Simulation summary

YMg$_3$Hf$_{12}$C$_4$N$_{12}$ (space group Fmm2) was studied in r2SCAN meta-GGA, where its computed energy gap equals 0.00 eV.
Be$_6$Al$_6$C$_3$Se$_5$S$_4$ (space group P$\bar{4}$m2) (temperature: 300) was studied in Boltzmann equation in r2SCAN, where its average κ$_L$ (r2SCAN, 300 K) equals 45.7 W/m·K, its lattice contribution to the thermal conductivity along the least conducting axis at 300 K, calculated by solving the BTE with the r²SCAN functional equals 19.43 W/m·K, its ratio of largest to smallest principal lattice thermal conductivity at 300 K from the phonon Boltzmann equation at the r²SCAN level equals 3.03, its r2SCAN BTE mode-averaged phonon linewidth normalized by frequency at 300 K equals 0.28 % and its ratio of coherence conductivity κ$_c$ to total lattice thermal conductivity κ$_L$ at 300 K (BTE with the r2SCAN functional) equals 0.46 %.
Within r2SCAN+rVV10, Nb5TlPb2Te2 (space group P4/mmm) is found to have a heat of formation of -0.16 eV per atom.
Mn6Ti5Ge7O30 (space group P-1) was studied in r2SCAN+U, with HSE06's ε∞, where its highest Γ-point phonon frequency including LO–TO splitting equals 906 cm^-1 and its birefringence Δn at zero frequency equals 2.95.
Within r2SCAN meta-GGA, VF$_2$ (vanadium(II) fluoride) (space group Pbca) (temperature: 300) is found to have a four-phonon (4ph) share of scattering among the phonons responsible for heat transport at 300 K from the Peierls–Boltzmann equation in r2SCAN of 6.7 % and a phonon MFP at 50% of cumulative κ$_L$ at 300 K from the Boltzmann transport equation with r2SCAN of 24.1 nm.
B$_2$O$_3$ (boron oxide) (space group Fdd2) (temperature: 300) was studied in Boltzmann equation in the hybrid HSE06, where its average frequency-normalised phonon broadening at 300 K at the HSE06 level equals 29.3 %.
C15 LuCo$_2$ was studied in r2SCAN meta-GGA, where its volume equals 14.6 Å³ per atom. Measurements on LuCo2 (Fd-3m) find a volume of 15.06 Å³/atom (diffraction).
W$_7$Se$_6$S$_8$ (space group P$\bar{6}$2c) was studied in r2SCAN+rVV10, where its magnetic moment equals 0.00 Bohr magnetons per atom.
inverse spinel magnesium aluminate (space group P4$_1$22) was studied in r2SCAN meta-GGA, where its lattice thermal conductivity along the a axis at 300 K from the Boltzmann transport equation with r2SCAN equals 45.52 W/m·K, its b-axis lattice thermal conductivity at 300 K from the Boltzmann transport equation with r2SCAN equals 45.52 W/m·K, its κ$_L$ along c at 300 K (r2SCAN-BTE) equals 47.70 W/m·K, its phonon MFP at 50% of cumulative κ$_L$ at 300 K from the Boltzmann transport equation with r2SCAN equals 131.0 nm, its r2SCAN-BTE orientationally averaged lattice thermal conductivity at 300 K in the isotopically pure limit equals 46.99 W/m·K and its four-phonon (4ph) share of scattering among the phonons responsible for heat transport at 300 K from the Peierls–Boltzmann equation in r2SCAN equals 2.0 %. In experiments on MgAl2O4 (spinel, Fd-3m), the thermal conductivity is 0.15 W/(cm K) (single crystal, 298 K) and the thermal conductivity is 14.6 W/(m K) (300 K).
Al2CS (space group I-42d) (temperature: 300) was studied in r2SCAN meta-GGA, where its κ$_L$ along the highest-κ direction at 300 K (r2SCAN, BTE) equals 69.37 W/m·K, its r2SCAN-BTE orientationally averaged lattice thermal conductivity at 300 K in the isotopically pure limit equals 65.75 W/m·K, its four-phonon (4ph) share of scattering among the phonons responsible for heat transport at 300 K from the Peierls–Boltzmann equation in r2SCAN equals 5.4 %, its phonon MFP at 50% of cumulative κ$_L$ at 300 K from the Boltzmann transport equation with r2SCAN equals 129.7 nm, its lattice thermal conductivity along the a axis at 300 K from the Boltzmann transport equation with r2SCAN equals 62.16 W/m·K and its b-axis lattice thermal conductivity at 300 K from the Boltzmann transport equation with r2SCAN equals 62.16 W/m·K.
Within r2SCAN meta-GGA, intermetallic Fe$_2$CoNi$_3$ (space group Cmmm) is found to have a magnetic moment of 1.64 Bohr magnetons per atom.
inverse spinel magnesium gallate (space group Imma) was studied in r2SCAN meta-GGA, where its computed energy gap equals 3.44 eV.